First-principles data

At the LDA level, CdPbSe$_{2}$ (P3m1) shows a calculated E$_{g}$ (direct) of 1.496 eV.
At the MS2 level, TiSnBa$_{2}$O$_{6}$ (P4/mmm) (at 4 GPa) shows a calculated E$_{g}$ (direct) of 2.482 eV.
According to HSE06@PBE, HfPtS4 (P2/m) has a calculated E$_{g}$ (direct) of 1.837 eV.
Measurements on unstrained SiO2 (P42/mnm) find an optical gap of 8.75 eV (single crystal, 290 K, optical absorption threshold). At the HSE06@PBE level, SiO2 (I41/amd) (-2.4% uniaxial strain along [100]) shows a calculated E$_{g}$ (direct) of 8.671 eV.